## NaAl₅Ge (space group Amm2, no. 38)
r²SCAN+rVV10, from the Fermi surface results
⟨ħω_p⟩: 5.48 eV

## C₃N₄ (space group I-42m, no. 121)
hybrid DFT (HSE06) results
calculated bandgap energy: 4.3 eV

## Na2PtS2 (space group Immm)
r²SCAN+rVV10 results
calculated bandgap energy: 0.9 eV

## KGa₅Sn₈O₁₆ (space group I-4, no. 82)
DFT (r2SCAN) results
density ρ: 4.09 g cm⁻³
formation energy ΔE_cp relative to the most competing phases: 155 meV/atom
cohesive energy: 4.45 eV/atom

## Cd₂Pt₃O₈ (space group R-3m, no. 166), temperature: 300
Boltzmann equation in PET-MAD, on a structure that the potential relaxed and DFT didn't results
ratio of coherences' conductivity κ_C to total lattice thermal conductivity at 300 K (Boltzmann equation, machine-learned force field): 2 %
4ph share of the total scattering rate of heat-carrying phonons at 300 K (phonon BTE with an ML potential): 6 %
MLIP-BTE mean free path Λ_50 at 50% thermal conductivity accumulation at 300 K: 69.1 nm

## Sc2TaN3 (space group P63/mmc)
DFT (r2SCAN) results
spin polarization P of the electric current (P < 0 for minority spin): 0.0 %
ħω_p (minimum over directions): 1.27 eV
free-carrier plasma frequency along the direction where it is highest: 1.29 eV
resistivity–mean free path product: 116.8 10⁻¹⁶ Ω m²
ρλ figure of merit along the optimum axis: 113.9 10⁻¹⁶ Ω m²
product of bulk resistivity and mean free path along the least favourable axis: 118.2 10⁻¹⁶ Ω m²

## β-SbO₂ (space group C2/c, no. 15)
r²SCAN+D4 results
formation energy from the elements: -1.6 eV/atom
expt.: Sb2O4 (phase not stated): formation enthalpy -895.81 kJ/mol (298 K)

## Cs₂W₃O₉(TeO₃) (space group P6₃, no. 173)
hybrid DFT (HSE06) results
calculated bandgap energy: 4.1 eV

## Zr₂Ge (space group I4/mcm, no. 140)
DFT (r2SCAN) results
density ρ: 7.05 g cm⁻³
formation energy ΔE_cp relative to the most competing phases: -25 meV/atom
cohesive energy: 5.89 eV/atom
density of states at the Fermi level: 0.45 per eV per atom

## LiRhPdGe (space group Pnma, no. 62)
r²SCAN, from the Fermi surface results
⟨ħω_p⟩: 5.04 eV

## La2TiO3S2 (space group Cm)
DFT (r2SCAN) results
calculated bandgap energy: 2.4 eV

## ZrBr₂ (space group C2/m, no. 12)
r²SCAN+rVV10 results
calculated bandgap energy: 0.6 eV

## Mn₃As₂ (space group P4₂/nmc, no. 137)
r²SCAN+rVV10 results
formation energy ΔE_cp relative to the most competing phases: 22 meV/atom

## Ca₂Ag₂Sn₂Te₅ (space group P3m1, no. 156)
DFT (r2SCAN) results
formation energy from the elements: -0.8 eV/atom

## (HF)₂(NF₃) (space group Cm, no. 8)
hybrid DFT (HSE06) results
calculated bandgap energy: 9.2 eV

## Na3Lu2(PO4)3 (space group C2/c)
DFT (r2SCAN) results
clamped-ion dielectric permittivity ε(∞): 2.58
lowest optical phonon frequency ω_opt(Γ): 44 cm⁻¹
frequency of the highest optical mode at the Γ point (LO–TO splitting included): 1188 cm⁻¹

## LiZnVO₄ (space group Cmcm, no. 63)
DFT (r2SCAN) results
remark: without LO-TO splitting
maximum zone-center phonon frequency (no LO-TO splitting): 894 cm⁻¹

## Rb₃CuTiSe₄ (space group P2/c, no. 13)
DFT (r2SCAN) results
magnetic moment per atom: 0.0 Bohr magnetons per atom

## LaRu6Pd2Ga8 (space group I4/mmm)
PBEsol, at 300 K with vibrations results
V(300 K) from PBEsol including phonons: 15.28 Å3/atom

## Cs₂SrCl₄ (space group Pbam, no. 55)
DFT (r2SCAN) results
clamped-ion dielectric permittivity ε(∞): 2.44

## LiVN₂ (space group I-42d, no. 122)
hybrid DFT (HSE06) results
magnetic moment per atom: 0.0 Bohr magnetons per atom

## K2NiTe (space group Amm2), no spin
r²SCAN+rVV10 results
cell volume per atom: 30 Å3/atom

## YZr3N4 (space group Pm-3m)
DFT (r2SCAN) results
density ρ: 6.90 g cm⁻³
cohesive energy: 6.96 eV/atom
density of states at the Fermi level: 0.28 per eV per atom

## α-MgH₂
DFT (r2SCAN) results
cell volume per atom: 10 Å3/atom
expt.: volume 10.27 Å³/atom (diffraction)

## Na2LiSbSe3 (space group Pna21)
r²SCAN+rVV10 results
formation energy from the elements: -1.0 eV/atom

## Cs3SrCl5 (space group Cm)
DFT-PBEsol results
cell volume per atom: 35 Å3/atom

## NaLi2NbSe4 (space group C2)
r²SCAN+rVV10, at 0 K, by one route results
P_sp: 28.4 μC/cm²

## CsLiCdSe₂ (space group I-4m2, no. 119)
r²SCAN, static, by perturbation theory results
largest static nonlinear optical coefficient d for parallel polarisations: 5.38 pm/V
static Kurtz–Perry effective NLO coefficient d_KP: 3.94 pm/V

## DyBiThO₂ (space group P4/nmm, no. 129), temperature: 300
Boltzmann equation in r²SCAN results
average lattice thermal conductivity at 300 K from the Boltzmann transport equation with r2SCAN: 5.60 W/m-K
κ_lat along the lowest-conductivity axis (T = 300 K, r²SCAN): 2.25 W/m-K
r2SCAN anisotropy ratio (max/min) of the lattice thermal conductivity κ_L at 300 K: 3.2
mean fractional phonon linewidth ⟨Γ/ω⟩ at T = 300 K from r²SCAN: 1.5 %
ratio of coherence conductivity κ_c to total lattice thermal conductivity κ_L at 300 K (BTE with the r2SCAN functional): 3 %

## MgBe₂As₂ (space group P-3m1, no. 164)
HSE06+D3 results
magnetic moment per atom: 0.0 Bohr magnetons per atom

## Hg2Mo3Te3 (space group Cmcm)
r²SCAN+rVV10 results
cell volume per atom: 26 Å3/atom

## Ta₃NTe₃ (space group P6₃/m, no. 176)
DFT (r2SCAN) results
formation energy from the elements: -0.3 eV/atom